DFT results

Compound	Space group	Case	measured	Method	Remark	Result
Ta$_4$WMo$_3$N$_8$	C2/m, No. 12	(010) plane strained biaxially by +2.25%	-	r²SCAN	doubtful	total energy per atom referenced to zero strain 21.71 meV atom⁻¹
Ca$_2$Mg$_4$AsBi$_3$	Cm, No. 8	uniaxial strain ∥ [001]: -2.4%	-	HSE06@PBE	-	computed smallest direct gap 1.001 eV
tetrataenite (NiFe)	-	(001) plane strained biaxially by +2.4%	unstrained NiFe (P4/mmm): volume 11.49 Å³/atom (diffraction)	MEAM (force field)	-	volume per atom 11.8 Å³ per atom
InSbSe3	R3m	+1.5% biaxial strain in the (0001) plane	-	PBEsol+D3	-	average electron effective mass 0.33 m_e
TaWMo$_2$Se$_8$	Pmm2, No. 25	(010) plane strained biaxially by +3%	-	PBE+D3(BJ)	-	a-axis length 3.417 Å; lattice parameter b 12.49 Å; c lattice constant 5.926 Å; density ρ 7.802 g/cc; average distance from each atom to its closest neighbor 2.560 Å; minimum first-shell distance around W 2.555 Å
Pb5S3Te2	I4/mmm	+0.75% biaxial strain in the (110) plane	-	rev-vdW-DF2	-	computed smallest direct gap 0.217 eV
monoclinic AlNbO4	C2/m	-0.5% uniaxial strain along [100]	-	GGA-PBE	-	total energy per atom referenced to zero strain 0.223 meV atom⁻¹; tension-positive uniaxial stress -1.056 GPa
InGa3Al2Sb6	P3m1	-	-	r²SCAN	-	volume per atom 30.1 Å³ per atom